First-principles data

Calculations on ordered W0.25Mo0.75S2 in P-6m2 with HSE06@PBE yield a computed VBM–CBM gap of 1.38 eV. With DFT-PBE, we obtain for MnMoB2 in I41md an E_form of -0.47 eV atom⁻¹. With DFT-r2SCAN, we obtain for Ca2Sb in I4/mmm (lattice parameters set to La2Sb values) a G_VRH of 24.37 GPa, a Hill-averaged Young's modulus of 55.64 GPa, an elastic stiffness coefficient c11 of 68.52 GPa, an elastic stiffness coefficient c12 of 20.35 GPa, an elastic stiffness coefficient c13 of 9.10 GPa and an elastic stiffness coefficient c33 of 34.99 GPa. Calculations on Cr2Si in P-3m1 with DFT-PBEsol (remark: doubtful) yield a computed VBM–CBM gap of 0.00 eV. Calculations on hexagonal GeSb2Te4 in R-3m (+5.4% shear strain between [11-20] and [1-100]) with LAK yield a D(E) averaged from about 0.2 eV below to about 0.2 eV above EF of 0.358 states/eV per atom. With DFT-PBEsol, we obtain for TiSnBa2O6 in P4/mmm a computed VBM–CBM gap of 1.86 eV. With DFT-PBE, we obtain for Zn2HfZrO6 in P4/mmm an E_form of -1.91 eV atom⁻¹. Calculations on ordered Mg0.5Zn0.5Cl2 in I41/amd with DFT-PBE yield a computed VBM–CBM gap of 1.61 eV. With DFT-PBEsol, we obtain for CrNbO4 in I-4m2 (+0.5% biaxial strain in the (110) plane) (remark: doubtful: differences from other cells or methods may come from unequal k-meshes, smearings or other settings) a maximum site-projected spin moment of 2.322 μ_B. With AM05, we obtain for Al2CuCo in P4/mmm (uniaxial strain ∥ [100]: -0.75%) a D(E) averaged from about 0.2 eV below to about 0.2 eV above EF of 0.521 states/eV per atom, a Fermi-surface average of vF of 4.389 10⁵ m/s, an electron spin polarization in an energy window around EF of 2.87 % and a maximum site-projected spin moment of 0.143 μ_B. With DFT-PBE, we obtain for ordered Si0.5Ge2.5N4 in Pm (-0.8% biaxial strain parallel to (001)) a strain energy per atom of 2.005 meV per atom and an average in-plane stress (tensile positive) of -2.846 GPa. Experiment gives unstrained MoO3 (orthorhombic alpha-MoO3, Pnma) a band gap of 3.2 eV. With GLLB-SC, we obtain for MoO3 (molybdenum(VI) oxide) in Cmcm (-2.4% biaxial strain parallel to (010), zero out-of-plane strain) a computed VBM–CBM gap of 1.34 eV. Calculations on Al2SrTe4 in I422 with rev-vdW-DF2 (remark: without LO-TO splitting) yield a highest-frequency Γ mode without LO–TO splitting of 344 cm-1. In the lab, unstrained WS2 (P63/mmc) shows a smallest direct gap of 1.97 eV (spectroscopic ellipsometry). Calculations on WS2 (tungsten disulfide) in P63/mmc (lattice parameters set to WSe2 values) with GLLB-SC yield a computed minimum vertical band gap of 1.587 eV. With DFT-PBE, we obtain for Sn2PbBaO6 in P4/mmm an E_form of -1.74 eV atom⁻¹. With PW91, we obtain for CoNiB in Ima2 a net spin moment of 0.16 Bohr magnetons per atom. Calculations on TiMoS4 in P-4m2 with PET-OMat-S (machine-learned potential) yield a lowest zone-centre optic mode frequency (negative when imaginary) of -93.23 cm-1. With PET-MAD-S 1.6 (machine-learned potential), we obtain for GePbCSn in Pmm2 (remark: doubtful: it relaxed to a cell whose proportions differ from the given one's by over 8%) a G_VRH of 21.55 GPa, a Hill-averaged Young's modulus of 58.33 GPa, a Poisson's ratio (Hill) of 0.354, a polycrystalline longitudinal sound velocity of 3.612 km/s, an isotropic aggregate VS of 1.719 km/s and a θD^el of 201.3 K. Calculations on ZnGeCS in Pmm2 with DFT-r2SCAN yield a V/N of 15.6 Å^3/atom. With MACE-MPA-0 (machine-learned potential), we obtain for MoNbZrN3 in P21/m (remark: doubtful: it relaxed to a cell whose proportions differ from the given one's by over 8%) a V/N of 11.2 Å^3/atom. Calculations on CaHfAg2Sn4 in P4/mmm with DFT-PBEsol yield an a-axis lattice constant of 4.534 Å, a lattice parameter c of 8.539 Å, a volumetric mass density of 8.601 g/cm³, an average distance from each atom to its closest neighbor of 3.080 Å, a smallest first-neighbour distance of silver of 3.044 Å and a maximum first-shell Ag–neighbour separation r_max of 3.206 Å. With PET-OMat-S (machine-learned potential), we obtain for AlCoMnSi in F-43m (uniaxial strain ∥ [111]: -0.75%) a V/N of 11.1 Å^3/atom. With DFT-PBEsol, we obtain for HfSeN2S in I-4m2 an E_form of -0.21 eV atom⁻¹. Calculations on Mo2S3Se in C2/m (-0.8% biaxial strain in the (100) plane) with PBE+D3(BJ) yield a computed minimum vertical band gap of 1.352 eV.